First-principles data

GeZr2C2Sn (space group I-4m2) by DFT (LDA) → mean density of states in a window of roughly ±0.2 eV centred on E_F 0.534 states/eV per atom
AsS2 (space group P-3m1) by HSE06+D3(BJ) → heat of formation -0.03 eV/atom
Cl4H2Si2 (space group #14) by r²SCAN+rVV10 → shortest H–X distance (X in the first shell) 1.475 Å, d_max from H to its first coordination shell 1.475 Å
ordered Mg0.5Cd0.5S (space group #115) by PBEsol+D3(BJ) → calculated lowest direct band-gap energy E_dir 2.213 eV
AlCl6Cs2Tl (space group #225) by PET-OMAD-S+D3(BJ) (machine-learned potential) → Voigt–Reuss–Hill shear modulus 9.61 GPa, E_VRH 25.74 GPa, C11 57.77 GPa, C12 11.20 GPa, C44 4.79 GPa, Poisson's ratio (Voigt–Reuss–Hill average) 0.340
cubic antiperovskite Ca3GeO (space group #221), at 4 GPa by DFT (r2SCAN) → atomic volume 19.8 A^3/atom [observed: Ca3GeO (Pm-3m) at ambient pressure: volume = 21.14 Å³/atom (diffraction)]
Sc2SeTe2 (space group R-3m), +2.4% biaxial strain in the (0001) plane, other dimensions held by hybrid DFT (HSE06) → calculated lowest direct band-gap energy E_dir 1.842 eV
ordered SrZr0.5Ti0.5N2 (space group #99) by PET-MAD-S 1.6 (machine-learned potential) → heat of formation -1.62 eV/atom
PbZr2 (space group #140) by DFT (PBEsol) → mean density of states in a window of roughly ±0.2 eV centred on E_F 0.543 states/eV per atom
ordered Ba0.5Ca0.5Pb2 (space group #62), +1.5% biaxial strain in the (010) plane by DFT (PBEsol) → mean density of states in a window of roughly ±0.4 eV centred on E_F 0.532 states/eV per atom, strain energy per atom 3.172 meV/atom, direction-averaged in-plane stress σ_ip (positive for tension) 0.934 GPa
CdIr2Sc (space group #225) by DFT (PBEsol) → mean density of states in a window of roughly ±0.2 eV centred on E_F 0.537 states/eV per atom, average Fermi velocity 5.862 10⁵ m/s, Voigt–Reuss–Hill shear modulus 64.68 GPa, E_VRH 174.1 GPa, C11 227.2 GPa, C12 169.4 GPa
Ti2CoPtSi2 (space group R3m), on the lattice of Ti2CoNiSi2 by DFT (LDA) → mean density of states in a window of roughly ±0.2 eV centred on E_F 0.581 states/eV per atom